Computed values

1. NbW₂Mo₃C₆ in P3m1, trigonal, +3% uniaxial strain along [11-20]: revTPSS density of states N(E) averaged over approximately EF ± 0.4 eV 0.289 states/eV per atom
2. TiTaNbCo₉ in P4mm, tetragonal: PW91 density of states N(E) averaged over approximately EF ± 0.4 eV 1.093 states/eV per atom
3. TaNbC2 in P3m1, on the lattice of TaNbN2: DFT-r2SCAN density of states N(E) averaged over approximately EF ± 0.4 eV 0.456 states/eV per atom
4. TaNbO₄ in P2₁/c, monoclinic, +3.6% biaxial strain in the (100) plane, other dimensions held: DFT-r2SCAN density of states N(E) averaged over approximately EF ± 0.4 eV 0.410 states/eV per atom, avg. in-plane stress (+ = tension) 18.93 GPa
5. TiTaNbC₃ in Pm, monoclinic, +3% shear strain between [001] and [100]: WC density of states N(E) averaged over approximately EF ± 0.4 eV 0.328 states/eV per atom
6. SnGeBi4Te8 in C2/m, -2.25% biaxial strain in the (001) plane: r2SCAN+rVV10 density of states N(E) averaged over approximately EF ± 0.4 eV 0.422 states/eV per atom
7. Si₃C₂Ge in P3m1, trigonal, at 20 GPa: DFT (LDA) density of states N(E) averaged over approximately EF ± 0.4 eV 0.163 states/eV per atom
8. Co₃Sn₂S₂ in R-3m, rhombohedral, spins alternating (0001) planes: DFT-PBE density of states N(E) averaged over approximately EF ± 0.4 eV 0.548 states/eV per atom, maximum local spin moment 0.210 μ_B [experiment: Co3Sn2S2 (rhombohedral shandite-type kagome, R-3m): ordered moment 0.269 μB (for Co, 2 K, neutron powder diffraction)]
9. Ti3W3Al2C4 in P-3m1: optB88-vdW density of states N(E) averaged over approximately EF ± 0.4 eV 0.358 states/eV per atom
10. Al₂Ir in I4/mcm, tetragonal, on the lattice of Al2Cu: DFT-PBE density of states N(E) averaged over approximately EF ± 0.4 eV 0.646 states/eV per atom, spin polarization ratio near the Fermi energy -2.84 %, maximum local spin moment 0.218 μ_B, Drude plasma energy ħω_p averaged over directions 6.268 eV, intraband plasma energy for polarisation parallel to the basal plane 6.730 eV, free-carrier plasma energy in the c direction 5.222 eV
11. Zr₅SnN₆ in C2/m, monoclinic, on the lattice of Ti5SnN6: DFT-r2SCAN density of states N(E) averaged over approximately EF ± 0.4 eV 0.242 states/eV per atom
12. Ta₃Nb₂VN₆ in Pm, monoclinic, -3% biaxial strain in the (100) plane: rVV10 density of states N(E) averaged over approximately EF ± 0.4 eV 0.116 states/eV per atom
13. FePt₃ in P4/mmm, tetragonal, at 3 GPa: PW91 density of states N(E) averaged over approximately EF ± 0.4 eV 0.987 states/eV per atom, maximum local spin moment 3.141 μ_B [experiment: FePt3 (phase not stated) at ambient pressure: ordered moment 3.3 μB (for Fe)]
14. MgTi₄O₈ in R-3m, rhombohedral, +1.5% biaxial strain in the (0001) plane, other dimensions held: GFN1-xTB (tight binding) density of states N(E) averaged over approximately EF ± 0.4 eV 0.652 states/eV per atom, strain energy 3.680 meV per atom, avg. in-plane stress (+ = tension) 3.733 GPa
15. Co₃Al₂GeO₈ in Imm2, orthorhombic, -2.25% uniaxial strain along [100], other dimensions held: DFT-PBEsol density of states N(E) averaged over approximately EF ± 0.4 eV 0.417 states/eV per atom, spin polarization ratio near the Fermi energy 4.39 %, maximum local spin moment 2.177 μ_B, strain energy 3.957 meV per atom, longitudinal stress in uniaxial tension (+) or compression (−) -6.385 GPa
16. SbBN₂ in P-62m, hexagonal: DFT (LDA) density of states N(E) averaged over approximately EF ± 0.4 eV 0.373 states/eV per atom
17. ZnMnTe₂ in C2/m, monoclinic: DFT-PBE density of states N(E) averaged over approximately EF ± 0.4 eV 0.439 states/eV per atom, maximum local spin moment 3.998 μ_B
18. MgCu₂O₄ in Fd-3m, cubic: DFT (LDA) density of states N(E) averaged over approximately EF ± 0.4 eV 0.979 states/eV per atom, maximum local spin moment 0.000 μ_B
19. TiHf2NbO8 in P2: DFT-PBEsol (remark: doubtful: the average over energy may be far from the value at the Fermi level itself, and can even change the other way) density of states N(E) averaged over approximately EF ± 0.4 eV 0.329 states/eV per atom, spin polarization ratio near the Fermi energy 52.52 %
20. Hf₂MoWSi₈ in C222, orthorhombic, on the lattice of Ti2MoWSi8: PW91 density of states N(E) averaged over approximately EF ± 0.4 eV 0.298 states/eV per atom
21. Hf₂VN₃ in P2₁/m, monoclinic, spins ferromagnetic: DFT (LDA) density of states N(E) averaged over approximately EF ± 0.4 eV 0.511 states/eV per atom, maximum local spin moment 0.001 μ_B
22. B₁₃Ge₂ in R-3m, rhombohedral: r2SCAN+SOC density of states N(E) averaged over approximately EF ± 0.4 eV 0.134 states/eV per atom
23. ZrPd₆Ge₃Si₃ in P-6m2, hexagonal: DFT-r2SCAN density of states N(E) averaged over approximately EF ± 0.4 eV 0.449 states/eV per atom
24. ZrMoO₂ in P-6, hexagonal: DFT-PBE density of states N(E) averaged over approximately EF ± 0.4 eV 0.656 states/eV per atom